Simulation summary

Task: estimate the PBE+D2 result for L12 ScAl3 (under an applied pressure of 2.5 GPa).
Answer: near-Fermi-level density of states (DOS, window half-width ≈ 0.2 eV) 0.307 states/eV per atom and ⟨vF⟩ 7.566 10⁵ m/s

Task: estimate the rev-vdW-DF2 result for hexagonal graphite (C) (+1.2% equibiaxial strain in (0001)).
Answer: bulk modulus B0 144 GPa
Experimentally, unstrained C (graphite, P63/mmc) has a bulk modulus of 33.7 GPa (298 K, isothermal).

Task: estimate the PBEsol result for AlB2N2P (space group P3m1, no. 156) (under biaxial strain of -3% in the (0001) plane, other dimensions fixed).
Answer: strain energy per atom 26.97 meV/atom and average of the two in-plane principal stresses (tension taken as positive) -16.17 GPa

Q: What does PBEsol give for pyrite-type RhS2?
A: The bulk modulus B0 is 149 GPa.

Q: What does PET-OMat-S+D3(BJ) (machine-learned potential) give for GaAlSb2 (space group P-4m2, no. 115) (+2.25% equibiaxial strain in (001))?
A: The V/N is 29.6 Å3/atom.

Task: estimate the PET-OMAD-S (machine-learned potential) result for KZnP (space group P63/mmc, no. 194).
Answer: bulk modulus B0 38 GPa

Task: estimate the PBE result for HfRhCoAl (space group P4mm, no. 99).
Answer: V/N 14.6 Å3/atom

Task: estimate the r2SCAN+SOC result for TaVN2 (space group Pmm2, no. 25).
Answer: near-Fermi-level density of states (DOS, window half-width ≈ 0.2 eV) 0.066 states/eV per atom

Task: estimate the PET-OMat-S (machine-learned potential) result for Cd4S3Se (space group P-43m, no. 215).
Answer: lattice thermal conductivity (κxx + κyy + κzz)/3 at 300 K 11.03 W/(m K) and isotopically pure lattice thermal conductivity κ_pure at 300 K, averaged over x, y and z 11.35 W/(m K)

Q: What does PET-OMAD-S (machine-learned potential) give for NiCu2Hg (space group P4/mmm) (remark: without LO-TO splitting)?
A: The highest-frequency Γ mode without LO–TO splitting is 222 cm⁻¹.

Task: estimate the PET-OMat-S (machine-learned potential) result for YScIn2N4 (space group I-4m2).
Answer: VRH shear modulus G 92.52 GPa, E_VRH 232.8 GPa, C11 251.5 GPa, C12 93.51 GPa, C13 120.8 GPa and C33 276.5 GPa

Task: estimate the PBE result for AlIn3P4 (space group P-43m).
Answer: formation energy per atom -0.35 eV atom⁻¹

Q: What does PBEsol+D3(BJ) give for Al3PAsSb (space group Imm2, no. 44) (remark: doubtful)?
A: The CBM effective mass is 0.33 m_e.

Task: estimate the PBEsol result for rock-salt CaS (+1.6% equibiaxial strain in (111)) (remark: without LO-TO splitting).
Answer: highest-frequency Γ mode without LO–TO splitting 222 cm⁻¹
In experiments on unstrained CaS (Fm-3m), the highest zone-centre phonon is 232 cm⁻¹ (infrared spectroscopy).

Q: What does PET-OMAD-S (machine-learned potential) give for CdZnSSe (space group P3m1, no. 156)?
A: The C44 is 17.50 GPa, the polycrystalline Poisson's ratio ν (Hill average) is 0.347, the polycrystalline longitudinal elastic wave velocity vl is 4.163 km s⁻¹, the polycrystalline shear wave velocity is 2.015 km s⁻¹ and the Debye temperature ΘD from the average sound velocity is 235.2 K.

Task: estimate the PET-OMAD-S (machine-learned potential) result for RuCu (space group P-6m2, no. 187).
Answer: bulk modulus B0 226 GPa

Q: What does PBEsol give for InAlN2 (space group R-3m, no. 166) (sheared by +3.38% between the [1-100] and [0001] axes)?
A: The VRH shear modulus G is 134.2 GPa, the E_VRH is 333.0 GPa, the strain energy per atom is 4.494 meV/atom, the shear stress is 4.096 GPa and the polycrystalline Poisson's ratio ν (Hill average) is 0.241.

Task: estimate the RPBE+D3 result for zinc-blende ZnSe (uniaxial strain ε = -0.8% along [001]).
Answer: V/N 22.9 Å3/atom
In experiments on unstrained ZnSe (F-43m), the volume is 22.55 Å³/atom (diffraction).

Q: What does rSCAN give for NiAs-type TiAs (space group P63/mmc)?
A: The near-Fermi-level density of states (DOS, window half-width ≈ 0.2 eV) is 0.752 states/eV per atom and the ⟨vF⟩ is 3.214 10⁵ m/s.

Task: estimate the MACE-MPA-0+D3(BJ) (machine-learned potential) result for NaTlSe2 (space group R-3m).
Answer: C44 21.12 GPa, polycrystalline Poisson's ratio ν (Hill average) 0.317, polycrystalline longitudinal elastic wave velocity vl 3.066 km s⁻¹, polycrystalline shear wave velocity 1.587 km s⁻¹ and Debye temperature ΘD from the average sound velocity 181.8 K

Q: What does PBEsol give for Lu (space group P63/mmc, no. 194) (under an applied pressure of 1.5 GPa)?
A: The lattice parameter along the a axis is 3.414 Å, the cell parameter along the c axis is 5.301 Å, the mass per unit volume is 10.86 g/cc, the ⟨dNN⟩ is 3.303 Å, the shortest Lu–X distance (X in the first shell) is 3.303 Å and the d_max from Lu to its first coordination shell is 3.414 Å.
Experimentally, Lu (P63/mmc) at ambient pressure has a density of 9.842 g/cm³ (293 K, X-ray). Experimentally, Lu (hexagonal, P63/mmc) at ambient pressure has a = 3.51 Å.

Task: estimate the GW (G₀W₀@PBEsol) result for wurtzite AlN (space group P63mc, no. 186) (-1% equibiaxial strain in (0001)).
Answer: calculated direct band gap 6.006 eV
Measurements on unstrained AlN (P63mc) find a band gap of 6.28 eV.

Task: estimate the PBE result for MoP (space group I41md, no. 109) (in the TaP lattice) (remark: without LO-TO splitting).
Answer: highest-frequency Γ mode without LO–TO splitting 385 cm⁻¹
As measured, unstrained MoP (P-6m2) has a highest zone-centre phonon of 409 cm⁻¹ (single crystal, Raman at room temperature).

Task: estimate the WC result for zinc-blende CdS (space group F-43m, no. 216).
Answer: CBM effective mass 0.11 m_e
Experiment gives CdS (wurtzite, zincblende) an electron mass of 0.21 m_e (300 K).

Task: estimate the r2SCAN result for ScGa2AlN4 (space group Cmmm, no. 65).
Answer: lattice parameter along the a axis 6.030 Å, lattice parameter b 8.473 Å, cell parameter along the c axis 3.021 Å, mass per unit volume 5.754 g/cc and ⟨dNN⟩ 2.082 Å

Q: What does PBEsol give for CdZnS2 (space group P-4m2, no. 115) (under an applied pressure of 2 GPa)?
A: The lattice parameter along the a axis is 3.894 Å, the cell parameter along the c axis is 5.616 Å, the mass per unit volume is 4.718 g/cc, the ⟨dNN⟩ is 2.360 Å, the shortest S–X distance (X in the first shell) is 2.318 Å and the d_max from S to its first coordination shell is 2.489 Å.

Task: estimate the PET-OMAD-S (machine-learned potential) result for 1T-PdTe2.
Answer: V/N 23.8 Å3/atom
Experiment gives it a volume of 23.90 Å³/atom (113 K, diffraction).

Q: What does PBE give for TaVC (space group P3m1)?
A: The calculated band gap is 0.00 eV.

Q: What does LDA give for GaB2N2P (space group I-4m2) (+2.4% biaxial strain in the (001) plane)?
A: The CBM effective mass is 0.41 m_e.

Q: What does r2SCAN give for TaNbMoC2 (space group R3m)?
A: The formation energy per atom is -0.53 eV atom⁻¹.

Q: What does LDA give for hcp La (space group P63/mmc)?
A: The near-Fermi-level density of states (DOS, window half-width ≈ 0.2 eV) is 1.875 states/eV per atom and the ⟨vF⟩ is 3.324 10⁵ m/s.

Q: What does PET-OMat-S (machine-learned potential) give for NbMo5Pt2 (space group P-4m2)?
A: The lowest q = 0 optical phonon frequency ν_opt (minus sign if imaginary) is 77.81 cm⁻¹.